Simulation summary

[DFT-PBEsol] monoclinic HfWTa2Si4 (Pm): volume = 15.2 Å³ per atom
[DFT (LDA)] trigonal Zn2GeTe3 (P3m1): volume = 29.4 Å³ per atom
[DFT-PBEsol] rhombohedral Cd2SeTe (R-3m): volume = 24.7 Å³ per atom
[EAM (force field)] hexagonal MgAu2Al (P6_3/mmc), uniaxial strain ∥ [0001]: -3%: volume = 19.1 Å³ per atom
[DFT-PBE] hexagonal Ti4InAlC2 (P-6m2), (0001) biaxial strain, ε = +3%: volume = 15.3 Å³ per atom
[DFT-PBEsol] tetragonal MoAs (I4_1md): volume = 15.9 Å³ per atom
[PET-MAD-S 1.6+D3(BJ) (machine-learned potential)] monoclinic MgCdZn2Se4 (Pm), (001) biaxial strain, ε = +1.6%: volume = 25.1 Å³ per atom
[DFT-PBEsol] B1 CsF, at p = 2 GPa: volume = 24.8 Å³ per atom [observed: CsF (Fm-3m) at ambient pressure: volume 27.11 Å³/atom (diffraction)]